According to DFT (LDA), TiVCo₂Si₂ (P2₁/m, monoclinic) (-2% biaxial strain in the (001) plane) (remark: doubtful: the average over energy may be far from the value at the Fermi level itself, and can even change the other way) has a DOS within ~0.4 eV of E_F of 0.749 states/eV per atom.

According to DFT (r2SCAN), MgZn (P6₃/mmc, hexagonal) has a DOS within ~0.4 eV of E_F of 0.290 states/eV per atom.

According to DFT (LDA), hexagonal CuS has a DOS within ~0.4 eV of E_F of 0.299 states/eV per atom.

According to DFT (PBEsol), CoPtSi₂ (Pm, monoclinic) (at 6 GPa) has a DOS within ~0.4 eV of E_F of 0.245 states/eV per atom.

According to DFT (PBE), Ta₁₂Pt₂AgAl (P2/m, monoclinic) has a DOS within ~0.4 eV of E_F of 0.924 states/eV per atom.

At the optB86b-vdW level, WMo₂ReSe₈ (Pmm2, orthorhombic) (-1% biaxial strain in the (010) plane) shows a DOS within ~0.4 eV of E_F of 0.218 states/eV per atom.

According to DFT (r2SCAN), InGaTeSe (P2/m, monoclinic) (+0.8% uniaxial strain along [001]) has a DOS within ~0.4 eV of E_F of 0.343 states/eV per atom, an E_strain of 0.196 meV/atom and a uniaxial stress (tension positive) of 0.371 GPa.

According to optB88-vdW, TiSn₂PtS₈ (P2/m, monoclinic) has a DOS within ~0.4 eV of E_F of 0.172 states/eV per atom.

According to DFT (r2SCAN), TeSeO₆ (Pmma, orthorhombic) (on the lattice of WSeO6) (remark: doubtful) has a DOS within ~0.4 eV of E_F of 0.372 states/eV per atom.

According to DFT (PBE), Sr₃CrN₃ (P6₃/m, hexagonal) (+3% uniaxial strain along [1-100]) has a DOS within ~0.4 eV of E_F of 0.258 states/eV per atom, an E_strain of 2.575 meV/atom and a uniaxial stress (tension positive) of 1.345 GPa.

At the optB86b-vdW level, TiMo₂SnS₈ (C2/m, monoclinic) shows a DOS within ~0.4 eV of E_F of 0.469 states/eV per atom.

At the revTPSS level, MnFe₂Ni₉ (P3̄m1, trigonal) shows a DOS within ~0.4 eV of E_F of 0.706 states/eV per atom, a spin polarisation of the electronic states near the Fermi level of -40.28 % and a maximum local spin moment of 3.265 Bohr magnetons.

At the PBE+D3(BJ) level, HfTi4Se10 (P-3m1) (+1.5% uniaxial strain along [1-100], other dimensions held) shows a DOS within ~0.4 eV of E_F of 0.295 states/eV per atom, an E_strain of 1.565 meV/atom and a uniaxial stress (tension positive) of 1.724 GPa.

According to DFT (PBEsol), TiMoN2 (P3m1) (-3% biaxial strain in the (10-10) plane) has a DOS within ~0.4 eV of E_F of 0.408 states/eV per atom, an E_strain of 42.11 meV/atom and a mean biaxial stress (tension positive) of -23.38 GPa.

According to DFT (PBEsol), Si₂CGe (P3m1, trigonal) (-3% biaxial strain in the (0001) plane) has a DOS within ~0.4 eV of E_F of 0.274 states/eV per atom.

According to DFT (PBE), SnPbSi₄Ge₆ (C222, orthorhombic) has a DOS within ~0.4 eV of E_F of 0.078 states/eV per atom.

According to DFT (LDA), AlB2N3 (P3m1) has a DOS within ~0.4 eV of E_F of 0.196 states/eV per atom.

According to DFT (PBE), Al₈C₃Ge₃ (C2/m, monoclinic) (on the lattice of Al8C3Si3) has a DOS within ~0.4 eV of E_F of 0.214 states/eV per atom.

At the rVV10 level, AlB₂As₃ (P3m1, trigonal) (+0.8% biaxial strain in the (0001) plane) shows a DOS within ~0.4 eV of E_F of 0.232 states/eV per atom, an E_strain of 1.896 meV/atom and a mean biaxial stress (tension positive) of 2.117 GPa.

According to LAK, pyrite-type PtBi₂ (Pa3̄, cubic) has a DOS within ~0.4 eV of E_F of 0.305 states/eV per atom.

At the rev-vdW-DF2 level, Ga₃Al₃N₄P₂ (Cm, monoclinic) (-1.2% biaxial strain in the (001) plane) shows a DOS within ~0.4 eV of E_F of 0.037 states/eV per atom.

At the DFT (PBE) level, B2 MnHg shows a DOS within ~0.4 eV of E_F of 0.610 states/eV per atom and a maximum local spin moment of 3.819 Bohr magnetons. Measurements on MnHg (Pm-3m) find an ordered moment of 3.9 μB (for Mn, neutron diffraction).

According to r2SCAN+rVV10, PdSe2 (Pa-3) (+4.5% biaxial strain in the (001) plane, other dimensions held) has a DOS within ~0.4 eV of E_F of 0.588 states/eV per atom.

At the DFT (PBE) level, CaMgPt₆O₈ (Pm3̄, cubic) shows a DOS within ~0.4 eV of E_F of 0.211 states/eV per atom.

According to r2SCAN+rVV10, YBa2Cu3O7 (Pmmm) (-3% biaxial strain in the (010) plane) has a DOS within ~0.4 eV of E_F of 0.265 states/eV per atom.

At the DFT (r2SCAN) level, Mo₃TaS₆Se₂ (P3m1, trigonal) shows a DOS within ~0.4 eV of E_F of 0.172 states/eV per atom.

At the DFT (LDA) level, Fe3Co3S8 (R-3m) (+3% biaxial strain in the (0001) plane) shows a DOS within ~0.4 eV of E_F of 0.950 states/eV per atom, a spin polarisation of the electronic states near the Fermi level of -33.07 % and a maximum local spin moment of 1.453 Bohr magnetons.

At the optB86b-vdW level, Ti₃ReS₈ (P6̄m2, hexagonal) (remark: doubtful) shows a DOS within ~0.4 eV of E_F of 0.417 states/eV per atom.

At the DFT (r2SCAN) level, Nb₃ZrO₈ (Cmmm, orthorhombic) (+1.2% biaxial strain in the (010) plane) (remark: doubtful: the average over energy may be far from the value at the Fermi level itself, and can even change the other way) shows a DOS within ~0.4 eV of E_F of 0.841 states/eV per atom.

According to revTPSS, CuMnSb (I4̄m2, tetragonal) has a DOS within ~0.4 eV of E_F of 0.340 states/eV per atom and a maximum local spin moment of 3.895 Bohr magnetons. Experimentally, CuMnSb (cubic half-Heusler, F-43m) has an ordered moment of 3.9 μB (for Mn).

At the DFT (PBEsol) level, MnFeTi4O8 (F-43m) shows a DOS within ~0.4 eV of E_F of 0.631 states/eV per atom, a spin polarisation of the electronic states near the Fermi level of -39.12 % and a maximum local spin moment of 4.165 Bohr magnetons.

At the DFT (LDA) level, Ba₂Zr₂Pd₃O₈ (I4/mmm, tetragonal) (remark: doubtful) shows a DOS within ~0.4 eV of E_F of 0.526 states/eV per atom.